ZrBi$_2$ [Pnnm] / r2SCAN+rVV10 / atomic volume 26.9 Å3/atom
Ge2Te3 [P-31m] / HSEsol / atomic volume 28.5 Å3/atom
TiNb$_2$C$_3$ [P$\bar{3}$m1] / r2SCAN meta-GGA / atomic volume 10.9 Å3/atom
ilmenite-type ZnGeO3 [R-3] / r2SCAN meta-GGA / atomic volume 9.9 Å3/atom
Hf$_2$IrN$_2$ [I4/mmm] / r2SCAN meta-GGA / atomic volume 12.3 Å3/atom
Bi$_3$W$_2$SbO$_{12}$ [P1] / r2SCAN+rVV10 / atomic volume 13.4 Å3/atom
TaNb2VTe8 [P-1] / r2SCAN meta-GGA / atomic volume 28.1 Å3/atom
LaAsP$_4$ [P2$_1$/m] / r2SCAN meta-GGA / atomic volume 23.1 Å3/atom
Gd$_4$O$_4$Se$_3$ [Amm2] / r2SCAN meta-GGA / atomic volume 18.7 Å3/atom
RbCu4Se3 [P4/mmm] / r2SCAN+rVV10 / atomic volume 19.7 Å3/atom
Y$_5$Zr$_3$N$_8$ [R$\bar{3}$m] / r2SCAN meta-GGA / atomic volume 13.5 Å3/atom
Hg(OH)F [P2$_1$2$_1$2$_1$] / HSE06 hybrid DFT / atomic volume 13.5 Å3/atom [measured: volume = 12.59 Å³/atom (diffraction)]
pyrochlore Lu$_2$Ti$_2$O$_7$ [Fd$\bar{3}$m] / r2SCANh / atomic volume 11.3 Å3/atom
K$_2$Zn$_3$SiAs$_4$ [C222] / r2SCAN meta-GGA / atomic volume 23.4 Å3/atom
In4Sb3P [Pmm2] / r2SCAN+rVV10 / atomic volume 32.1 Å3/atom
TaW$_7$ [Im$\bar{3}$m] / r2SCAN meta-GGA / atomic volume 16.1 Å3/atom
Na2(O2)Br [C2/c] / r2SCAN+rVV10 / atomic volume 18.0 Å3/atom
K$_2$Ni$_{12}$As$_7$ [P$\bar{6}$] / r2SCAN meta-GGA / atomic volume 14.1 Å3/atom [measured: volume = 13.72 Å³/atom (diffraction)]
Ag$_4$(SO$_4$)Te [P2$_1$3] / r2SCAN+rVV10 / atomic volume 16.2 Å3/atom
RbAgHfSe$_3$ [Cmcm] / r2SCAN meta-GGA / atomic volume 26.7 Å3/atom
NaAs [P212121] / r2SCAN+rVV10 / atomic volume 23.6 Å3/atom
Ba3Sr4O7 [R-3m] / HSE06 hybrid DFT / atomic volume 18.8 Å3/atom
MgRh$_2$Ge$_2$O$_8$ [Imm2] / r2SCAN+U / atomic volume 11.3 Å3/atom
Dy(OH)$_2$Br [P2$_1$/m] / r2SCANh / atomic volume 12.7 Å3/atom
Cd4TeSe2S [I-42m] / r2SCAN+rVV10 / atomic volume 28.9 Å3/atom
Bi$_2$Ge$_2$S$_5$ [P$\bar{3}$m1] / r2SCAN+rVV10 / atomic volume 23.2 Å3/atom
TaPd [P4/nmm] / r2SCAN meta-GGA / atomic volume 16.4 Å3/atom
P [P$\bar{3}$m1] / r2SCAN+D4 / atomic volume 21.5 Å3/atom [measured: P (Cmce): volume = 19.03 Å³/atom (293 K, diffraction)]
GeSiTe3 [P-31m] / r2SCAN+rVV10 / atomic volume 29.0 Å3/atom
Sc$_3$Hf$_5$N$_8$ [R$\bar{3}$m] / r2SCAN meta-GGA / atomic volume 11.5 Å3/atom
ZrPdSb [Pnma] / DFT (PBEsol) / atomic volume 19.2 Å3/atom [measured: volume = 19.17 Å³/atom (diffraction)]
CuMg$_2$AlSe$_4$ [I$\bar{4}$2m] / r2SCAN meta-GGA / atomic volume 23.9 Å3/atom